r2SCAN gives MnZn (Pm3̄m, cubic) (at the lattice parameters of AgZn) a total magnetic moment per atom of 2.00 Bohr magnetons per atom. PBE+U predicts that Sn₅HfCr₄O₁₅ (Cm, monoclinic) has a total magnetic moment per atom of 0.41 Bohr magnetons per atom. LAK gives Mn4SeTe3 (P4mm) (remark: not the ground state) a total magnetic moment per atom of 1.32 Bohr magnetons per atom. r2SCAN predicts that Na₂NiCr₃O₈ (R3̄m, rhombohedral) has a total magnetic moment per atom of 0.57 Bohr magnetons per atom. PBE+U predicts that Cr₇AgO₁₂ (Im3̄, cubic) has a total magnetic moment per atom of 0.95 Bohr magnetons per atom. vdW-DF2 predicts that Mn₂NiAu (P4/mmm, tetragonal) has a total magnetic moment per atom of 2.09 Bohr magnetons per atom. PBE+D3(BJ) gives CuZnS₂ (P6̄m2, hexagonal) (remark: doubtful) a total magnetic moment per atom of 0.11 Bohr magnetons per atom. PBE predicts that BaCoS₂ (P4/nmm, tetragonal) has a total magnetic moment per atom of 0.04 Bohr magnetons per atom. PBE predicts that Fe4Co3Ni (Pmm2) (-2% biaxial strain in the (010) plane) has a total magnetic moment per atom of 1.57 Bohr magnetons per atom. PBE predicts that NaCo₃C (Amm2, orthorhombic) has a total magnetic moment per atom of 0.00 Bohr magnetons per atom. PBE gives IrCo₂Ni (R3̄m, rhombohedral) (at the lattice parameters of FeCo₂Ni) (remark: doubtful) a total magnetic moment per atom of 0.98 Bohr magnetons per atom. PBE predicts that BaCaRu₂O₆ (P4/mmm, tetragonal) (at the lattice parameters of BaSrRu₂O₆) (remark: doubtful) has a total magnetic moment per atom of 0.38 Bohr magnetons per atom. PBE predicts that VWSSe₃ (P3m1, trigonal) (biaxially strained by +3% in the (0001) plane, cell otherwise fixed) has a total magnetic moment per atom of 0.15 Bohr magnetons per atom. PBE predicts that CaMn2As2 (P-3m1) (+2% biaxial strain in the (0001) plane, other dimensions held) has a total magnetic moment per atom of 0.00 Bohr magnetons per atom. PBEsol predicts that Ni₄InBi (F4̄3m, cubic) has a total magnetic moment per atom of 0.01 Bohr magnetons per atom. PBEsol gives Co (Cmcm, orthorhombic) a total magnetic moment per atom of 1.65 Bohr magnetons per atom. As measured, Co (P63/mmc) has a saturation moment per atom of 1.7 μB (bulk). PBEsol gives PdNi₇ (P2/m, monoclinic) (biaxially strained by +3% in the (001) plane) a total magnetic moment per atom of 0.60 Bohr magnetons per atom. PBE predicts that CaNi₄O₈ (R3̄m, rhombohedral) (biaxially strained by -1.2% in the (0001) plane) has a total magnetic moment per atom of 0.14 Bohr magnetons per atom. r²SCAN+rVV10 predicts that Fe2PCl (P4mm) (+2% uniaxial strain along [110]) has a total magnetic moment per atom of 1.33 Bohr magnetons per atom. WC predicts that Eu₂SrPBi (P4/mmm, tetragonal) (at the lattice parameters of Ba₂SrPBi) has a total magnetic moment per atom of 2.79 Bohr magnetons per atom. LAK predicts that Pb2HfRuO6 (C2/m) has a total magnetic moment per atom of 0.20 Bohr magnetons per atom. PBEsol predicts that Ni₂AuAg (Pmm2, orthorhombic) (-2% [100] uniaxial strain) has a total magnetic moment per atom of 0.15 Bohr magnetons per atom. r2SCAN predicts that Li₄Nb₃Mn₃Te₂O₁₆ (Cm, monoclinic) (+1.2% [010] uniaxial strain) (remark: not the ground state) has a total magnetic moment per atom of 0.50 Bohr magnetons per atom. PBEsol predicts that L10 PdFe has a total magnetic moment per atom of 1.61 Bohr magnetons per atom. As measured, Fe0.5Pd0.5 (alloy, Fm-3m) has a saturation moment per atom of 1.586 μB. LDA gives Zn₃Mn (Pm3̄m, cubic) (remark: not the ground state) a total magnetic moment per atom of 0.43 Bohr magnetons per atom. LDA gives BaMnAsCl (Cm, monoclinic) (biaxially strained by +3.6% in the (001) plane) a total magnetic moment per atom of 0.00 Bohr magnetons per atom. PBEsol predicts that Rb2KVF6 (Fm-3m) has a total magnetic moment per atom of 0.20 Bohr magnetons per atom. r²SCAN+rVV10 gives Ba₂MnHgS₄ (P4/mmm, tetragonal) (magnetic ordering: ferromagnetic) a total magnetic moment per atom of 0.54 Bohr magnetons per atom. LDA (VWN) gives cubic CrN (remark: not the ground state) a total magnetic moment per atom of 1.00 Bohr magnetons per atom. PBE gives VGe3 (Pm-3n) (-0.75% uniaxial strain along [111]) a total magnetic moment per atom of 0.39 Bohr magnetons per atom. r2SCAN gives Mn₂Ni₂OF₆ (Fd3̄m, cubic) a total magnetic moment per atom of 0.00 Bohr magnetons per atom. r²SCAN+rVV10 gives MoReS₄ (P6̄m2, hexagonal) a total magnetic moment per atom of 0.15 Bohr magnetons per atom.